Calculated properties

Calculations on TaIr₂B₄ [Immm] with LAK yield an electronic DOS in a window of about ±0.2 eV centered on the Fermi energy of 0.171 states/eV per atom. Experimentally, Cu3SbS4 (I-42m) has a volume of 19.49 Å³/atom (diffraction). Calculations on Cu₃SbS₄ [P-43m] with LDA yield an average volume per atom of 18.4 A^3/atom. With vdW-DF, we obtain for NaCdP [P6₃/mmc] an average volume per atom of 24.5 A^3/atom. Calculations on CsPb₂F₅ [I4/mmm] (-1.6% [100] uniaxial strain) with r²SCAN yield an average volume per atom of 19.2 A^3/atom. Calculations on NaRhSe₂ [R-3m] (cell parameters taken from NaRhS₂) with r²SCAN (remark: without LO-TO splitting) yield a highest optical phonon frequency at Γ of 275 cm⁻¹. Calculations on Ca₂RhNiZn [Imm2] (P = 9 GPa) with HSE yield an average volume per atom of 17.8 A^3/atom. With r²SCAN, we obtain for Sr₂P₂O₂S₃ [C2/m] a lowest zone-center optical phonon frequency (negative if imaginary) of -271.1 cm⁻¹, an average high-frequency dielectric constant of 9.504 and a long-wavelength refractive index n∞ averaged over polarisation directions of 3.083. Calculations on SrCa₂AuN [P4/mmm] with GGA-PBEsol yield a bulk modulus of 54 GPa. Calculations on BeZn3TeS3 [R3m] with evGW0@r²SCAN yield a computed smallest direct gap of 2.833 eV. Calculations on CaRhO₆Br [P312] with SevenNet-0 (machine-learned potential) yield an elastic stiffness constant C44 of 30.02 GPa, a ν (Hill average) of 0.315, a longitudinal sound velocity vl (polycrystalline) of 5.261 km s⁻¹, a S-wave velocity of the polycrystalline material of 2.734 km s⁻¹ and a Debye characteristic temperature from elastic data of 384.9 K. With PET-OMat-S (machine-learned potential), we obtain for La2AuCu [P4/mmm] (remark: without LO-TO splitting) a highest optical phonon frequency at Γ of 108 cm⁻¹. Calculations on K₃Na₃H₄F₂ [Cm] with WC (remark: doubtful: it includes the strain energy of another functional's geometry) yield a formation enthalpy of -1.00 eV per atom.